DFT results

compound; space group; case; method; remark; result; observed
rhombohedral RhTlSe2; No. 166; -; GGA-PBEsol; -; lowest optical phonon at the zone centre (negative if imaginary) 34.65 cm⁻¹; -
BiSbSe2Te; P3m1; -; HSE06+D3(BJ); -; calculated band gap 0.7 eV; BiSbSe2Te (alloy, R-3m): band gap 0.16 eV (300 K, onset of infrared transmittance)
orthorhombic ordered W0.5Mo0.5; No. 35; -; r2SCAN+rVV10; -; density of states within about 0.2 eV of the Fermi level 0.503 states/eV per atom; -
trigonal Lu2AsTe; No. 156; -; PET-OMAD-S (machine-learned potential); -; "shear modulus (Hill average) 22.43 GPa; Young's modulus (Hill average) 59.50 GPa; highest zone-centre vibration of the computed cell 183.4 cm⁻¹; energy relative to the P63/mmc order 32.94 meV/atom; Poisson's ratio (Hill average) 0.327; longitudinal speed of sound in a polycrystal 3.074 km/s"; -
TiCuAu; P6/mmm; -; TM; doubtful: it includes the strain energy of another functional's geometry; energy of formation -0.1 eV per atom; -
hexagonal InScS2; No. 194; +0.5% biaxial strain in the (10-10) plane; HSE; -; calculated band gap 1.0 eV; -
cubic Al4V; No. 229; -; r²SCAN; -; "spin polarisation near the Fermi level -90.27 %; shear modulus (Hill average) 47.61 GPa; Young's modulus (Hill average) 119.0 GPa; elastic constant C11 132.5 GPa; elastic constant C12 52.58 GPa; elastic constant C44 53.52 GPa"; -
tetragonal PdPt5Ti4; No. 123; -; PET-MAD-S 1.6 (machine-learned potential); without LO-TO splitting; top optical phonon 295 cm⁻¹; -
tetragonal ordered CdSn0.5Si0.5As2; No. 121; -; r2SCAN+rVV10; -; density of states within about 0.2 eV of the Fermi level 0.059 states/eV per atom; -
tetragonal PtCo8; No. 139; +0.5% uniaxial strain along [110]; MACE-MPA-0 (machine-learned potential); -; "energy relative to the unstrained cell 0.182 meV/atom; uniaxial stress, positive in tension 1.017 GPa"; -
La3Se4; R-3m; -; HSE; -; density of states within about 0.2 eV of the Fermi level 0.268 states/eV per atom; -
monoclinic Al10Ga2AsP7Sb4; No. 8; -; GGA-PBEsol; -; energy of formation -0.3 eV per atom; -
Ruddlesden-Popper Ba2ZrO4; I4/mmm; -; r²SCAN; -; volume 17 Å³ per atom; volume 17.16 Å³/atom (diffraction)
monoclinic C6Cl4S6Ru2; No. 12; at 2 GPa; HSE; -; calculated band gap 2.7 eV; -
orthorhombic VTiHf2O8; No. 71; -; GGA-PBEsol; -; "spin polarisation near the Fermi level 94.87 %; largest spin moment on one atom 0.967 μB; energy relative to the Imm2 order 15.54 meV/atom"; -
tetragonal MoLi2NaO4; No. 121; on the lattice of NaLi2CrO4; r2SCAN+rVV10; -; calculated band gap 0.0 eV; -